Zn2SSe in P-4m2 | r2SCAN | lattice constant a: 3.904 Å | lattice constant c: 5.532 Å
In5GaS6, substitutional Ge on the In site (site 2 of 3) in a sheet, 1 in 15 | PBE+D3 (remark: doubtful) | work function: 4.42 eV
CrMoCN in P3m1, (11-20) surface, 5.6 Å film | LDA (remark: doubtful: it includes the strain energy of another functional's geometry) | surface energy: 2.82 J/m²
lacunar spinel GaTa4Se8 | PET-OMat-S (machine-learned potential) | volume: 22.3 Å³ per atom [experiment: volume 21.37 Å³/atom (293 K, diffraction)]
TiSeS in P-3m1, substitutional Bi on the Se site, 25% Bi | PBE+D3(BJ) | lattice constant a: 3.400 Å | lattice constant c: 11.87 Å | mean distance from the doped site to its 3 nearest neighbours: 3.022 Å | change in volume per atom: 3.465 %
MgZnO2 in P4/mmm, (110) slab, 8.6 Å film | LDA | surface energy: 1.05 J/m²
In4TeSe2S in P3m1, substitutional P on the S site, 1 in 4 | PBE+D3(BJ) (remark: doubtful: the moment doesn't fit the electron count, so bands are partly filled on this k-mesh) | net spin moment of the cell: 0.555 μB | largest spin moment on one atom: 0.049 μB
rock-salt ScS in Fm-3m, (110) surface, 9.1 Å film | r2SCAN | density of states within about 0.2 eV of the Fermi level: 0.712 states/eV per atom
stishovite (silica), (001) slab, 4.0 Å film | r2SCAN | electron affinity: 4.41 eV [experiment: SiO2 (amorphous): electron affinity 0.9 eV (298 K)]
W2MoGeSi5 in Cm | PBEsol | volume: 13.6 Å³ per atom
quaternary Heusler MnCoNiSn in F-43m, neutral Ni antisite on the Mn site, 32-atom cell | PBE | density of states within about 0.4 eV of the Fermi level: 0.737 states/eV per atom | spin polarisation near the Fermi level: -34.04 % | net spin moment of the cell: 37.27 μB | largest spin moment on one atom: 3.434 μB
B2AsN in P-4m2 | PBEsol | shear modulus (Hill average): 174.6 GPa | Young's modulus (Hill average): 408.3 GPa | energy of mixing from BAs and BN in the F-43m structure: 715.8 meV/atom | Poisson's ratio (Hill average): 0.170 | longitudinal speed of sound in a polycrystal: 9.514 km/s | transverse speed of sound in a polycrystal: 6.001 km/s
MnP-type tungsten phosphide | PBEsol | volume: 14.3 Å³ per atom [experiment: volume 14.39 Å³/atom (diffraction)]
zinc-blende gallium nitride in F-43m, (110) slab, 6.4 Å film | HSE06@PBE | calculated band gap: 2.63 eV [experiment: bulk GaN (zincblende, F-43m): band gap 3.3 eV (0 K)]
orthorhombic chromium monoboride | LDA | density of states within about 0.2 eV of the Fermi level: 0.673 states/eV per atom | mean Fermi velocity: 3.384 10⁵ m/s
Al3InN4 in P-43m, substitutional Cd on the In site, 1 in 4 | PBE | lattice constant a: 4.562 Å | mean distance from the doped site to its 4 nearest neighbours: 2.192 Å | change in volume per atom: 0.299 %
beta-tin nitride in P63/m, (0001) slab, 8.7 Å film | PBE | work function: 5.72 eV
Sc2GaN3 in P-3m1, (10-10) surface, 5.4 Å film | PBE (remark: doubtful: it includes the strain energy of another functional's geometry) | surface energy: 1.98 J/m²
LaYO3 (lanthanum yttrium oxide) in P3m1, (11-20) slab, 3.8 Å film | PBE0@PBE | electron affinity: 0.91 eV
W3MoGeSi7 in Pm | r2SCAN | density of states within about 0.4 eV of the Fermi level: 0.107 states/eV per atom
HfZrTiN3 in P3m1, neutral interstitial B, 24-atom cell, from the pure elements | vdW-DF-C09 (remark: doubtful: it includes the strain energy of another functional's geometry) | formation energy: 5.64 eV
AgCu2Sn in Ama2, (100) surface, 8.9 Å film | PBE | density of states within about 0.2 eV of the Fermi level: 0.283 states/eV per atom
GaTaC2 in R3m | PET-MAD-S 1.6 (machine-learned potential) | volume: 13.4 Å³ per atom
Sc6FeSb2 in P-62m | PBE | density of states within about 0.4 eV of the Fermi level: 0.989 states/eV per atom